TiCo2Sn (#123), +1% biaxial strain in the (001) plane, other dimensions held / LDA / density of states within about 0.2 eV of the Fermi energy 0.907 states/eV per atom / average vF 1.853 10⁵ m/s / spin polarization near the Fermi level -22.79 % / maximum local spin moment 0.679 μ_B [lab value: unstrained TiCo2Sn (Fm-3m): ordered moment = 1.03 μB (for Co, Moment per Co)]
ordered InSb0.2As0.8 (#139), at 2 GPa / r²SCAN / density of states within about 0.2 eV of the Fermi energy 0.490 states/eV per atom
Au2Ag6Bi (#71) / BEEF-vdW (remark: doubtful) / density of states within about 0.2 eV of the Fermi energy 0.280 states/eV per atom
FeSi-type CrGe, -1.5% uniaxial strain along [111] / HSE06 / density of states within about 0.2 eV of the Fermi energy 0.281 states/eV per atom / spin polarization near the Fermi level -100 % / maximum local spin moment 2.214 μ_B / elastic strain energy 92.53 meV/atom / longitudinal stress in uniaxial tension (+) or compression (−) -2.800 GPa
TaPtSe4 (#164) / r²SCAN / density of states within about 0.2 eV of the Fermi energy 0.359 states/eV per atom
PdAuAg2Sn6 (#3) / PBEsol / density of states within about 0.2 eV of the Fermi energy 0.406 states/eV per atom
CuCdGe2As4 (#82), +1.2% biaxial strain in the (001) plane / r²SCAN (remark: doubtful: the average over energy may be far from the value at the Fermi level itself, and can even change the other way) / density of states within about 0.2 eV of the Fermi energy 0.473 states/eV per atom
Ta8Cr (#139) / HSE06 / density of states within about 0.2 eV of the Fermi energy 0.993 states/eV per atom
NbO (#221), +6.75% shear strain between [001] and [110] / PBEsol / density of states within about 0.2 eV of the Fermi energy 0.405 states/eV per atom / elastic strain energy 19.81 meV/atom / shearing stress (τ) 7.560 GPa
La2Cu2AlGa5 (Amm2), +2.4% uniaxial strain along [001] / PBEsol+D3(BJ) / density of states within about 0.2 eV of the Fermi energy 0.339 states/eV per atom
TiPtAl2 (#11) / LDA / density of states within about 0.2 eV of the Fermi energy 0.552 states/eV per atom
U2TlSe6 (Immm), +1.2% biaxial strain in the (001) plane / LDA / density of states within about 0.2 eV of the Fermi energy 1.715 states/eV per atom / spin polarization near the Fermi level 92.52 % / maximum local spin moment 1.681 μ_B
WIrO4 (#65), -0.5% biaxial strain in the (100) plane / LAK / density of states within about 0.2 eV of the Fermi energy 0.223 states/eV per atom
Pd (#225), +1.5% biaxial strain in the (111) plane, other dimensions held / PBEsol / density of states within about 0.2 eV of the Fermi energy 2.295 states/eV per atom / average vF 2.877 10⁵ m/s / elastic strain energy 8.672 meV/atom / direction-averaged in-plane stress σip (positive for tension) 6.041 GPa
PtNi2In (I-4m2) / MS-PBEl / density of states within about 0.2 eV of the Fermi energy 1.312 states/eV per atom / average vF 2.318 10⁵ m/s
SiC (#115) / GFN1-xTB (tight binding) / density of states within about 0.2 eV of the Fermi energy 0.344 states/eV per atom
Co3Pd (P63/mmc), no spin / r²SCAN / density of states within about 0.2 eV of the Fermi energy 3.104 states/eV per atom / E − E(FM start) 757.0 meV per Co atom
MgCd3Ga5 (#42), +2.4% shear strain between [100] and [001] / PBEsol / density of states within about 0.2 eV of the Fermi energy 0.360 states/eV per atom / elastic strain energy 0.444 meV/atom / shearing stress (τ) 0.368 GPa
VCu3 (#59) / OFR2 / density of states within about 0.2 eV of the Fermi energy 0.533 states/eV per atom
FePtAl (#194) / LDA / density of states within about 0.2 eV of the Fermi energy 1.010 states/eV per atom / spin polarization near the Fermi level -61.77 % / maximum local spin moment 2.466 μ_B
Ag3Bi2 (#12) / r²SCAN+SOC / density of states within about 0.2 eV of the Fermi energy 0.380 states/eV per atom
CeGa (#63), +1% biaxial strain in the (001) plane / PBEsol (remark: doubtful) / density of states within about 0.2 eV of the Fermi energy 4.016 states/eV per atom
Ca3Al2In4 (#12) / SG4 / density of states within about 0.2 eV of the Fermi energy 0.451 states/eV per atom
W3Co2Al3 (P-62m), +1.2% biaxial strain in the (11-20) plane / HSE06 / density of states within about 0.2 eV of the Fermi energy 0.380 states/eV per atom / elastic strain energy 4.188 meV/atom / direction-averaged in-plane stress σip (positive for tension) 3.956 GPa